Computed values

At the DFT-PBEsol level, a two-dimensional crystal of ordered In0.5Ga0.5S (+1% uniaxial strain along a shortest lattice vector) shows a reciprocal of the direction-averaged inverse hole effective mass of 3.347 mₑ, a strain energy of 0.586 meV/atom and a σ2D (uniaxial, tensile positive) of 0.669 N/m.
At the LAK level, TiCrP (P-62m) (remark: doubtful: it includes the strain energy of another functional's geometry) shows an E_form of -0.76 eV/atom.
According to PET-MAD-S 1.6 (machine-learned potential), ordered PbS0.5Se0.5 (C2/m, No. 12) (+1% biaxial strain in the (001) plane) has a cell volume per atom of 28.4 Å³ per atom.
At the DFT-r2SCAN level, the indium carbide InC (P6_3mc, No. 186) shows a lowest optical-branch frequency at the BZ center (negative for an imaginary mode) of 78.57 cm⁻¹.
At the DFT-r2SCAN level, the titanium silicide Ti3Si (P4_2/n, No. 86) shows an electronic density of states near the Fermi level (within about 0.4 eV) of 1.048 states/eV per atom.
According to GFN1-xTB (tight binding), ordered W0.25Mo0.75SSe (Pm, No. 6) (-3% biaxial strain in the (001) plane) (remark: doubtful: it relaxed to a cell whose proportions differ from the given one's by over 8%) has a reciprocal of the direction-averaged inverse hole effective mass of 1.330 mₑ, a strain energy of 19.79 meV/atom and a mean in-plane stress (negative in compression) of -5.978 GPa.
At the DFT-PBE level, ZrGeO4 (Cmmm, No. 65) shows a reciprocal of the direction-averaged inverse hole effective mass of 1.759 mₑ, an arithmetic mean of the Voigt and Reuss shear moduli of 102.3 GPa, a Hill-averaged Young's modulus of 261.7 GPa, a Poisson's ratio from the Hill-averaged bulk and shear moduli of 0.280 and a longitudinal sound speed in the polycrystalline material of 7.800 km/s.
At the SevenNet-0 (machine-learned potential) level, MgZn5O6 (P3m1) shows a cell volume per atom of 12.4 Å³ per atom.
According to PBE+U, the potassium manganese fluoride K3Mn2F9 (P1, No. 1) has a magnetic moment per atom of 0.57 μ_B/atom.
According to PET-OMat-S (machine-learned potential), ordered PbHf0.5Ti0.5O3 (P4mm, No. 99) (-1% biaxial strain in the (001) plane) has a strain energy of 1.523 meV/atom and a mean in-plane stress (negative in compression) of -1.636 GPa.
At the r2SCAN+rVV10 level, 1T-TiS2 (+2% biaxial strain in the (0001) plane) shows a cell volume per atom of 19.8 Å³ per atom. In experiments on unstrained TiS2 (P-3m1), the volume is 18.96 Å³/atom (diffraction).
According to DFT-r2SCAN, the tungsten iridium oxide WIrO6 (P4/mmm, No. 123) (+1.2% uniaxial strain along [001]) has a ⟨ε⊥⟩ of -0.096 %.
At the DFT-PBEsol level, MoSi4C5 (P3m1, No. 156) shows a lattice constant a of 3.093 Å, a c-axis length of 13.10 Å, a crystal density of 4.107 g/cm^3, a mean nearest-neighbour distance of 1.901 Å, a distance from carbon to the closest atom in its first coordination shell of 1.886 Å and a longest C bond length in the first coordination shell of 2.090 Å.
At the HSE06@PBE level, Si2CO6 (C222) shows a calculated Eg of 7.83 eV.
At the PET-MAD-S 1.6+D3(BJ) (machine-learned potential) level, ordered In0.4Ga0.6N (C2, No. 5) (-1% uniaxial strain along [010]) shows a strain energy of 0.515 meV/atom and a uniaxial stress (tension positive) of -1.258 GPa.
At the PET-OMat-S (machine-learned potential) level, hexagonal diamond Si (P63/mmc) shows an energy relative to the I-43m phase of -77.79 meV/atom.